SrMnTeO6 (P312), (11-20)-oriented surface, slab thickness = 10.2 Å by PET-OMat-S (machine-learned potential) -> surface energy 1.11 J/m²
Ti4GaGe7 (C2) by r2SCAN -> lattice constant a 5.181 Å, lattice constant b 5.180 Å, lattice constant c 14.49 Å
Pd5Ni2 (I4/mmm), (100)-oriented surface, slab thickness = 6.7 Å by PBEsol -> work function 4.81 eV
Ag2CdGeS4 (Pna21) by HSE06 -> lattice constant a 13.87 Å, lattice constant b 8.105 Å, lattice constant c 6.645 Å; vs experiment: a = 13.742, b = 8.037, c = 6.591 Å (single crystal, single-crystal X-ray diffraction, on the paper's own axes)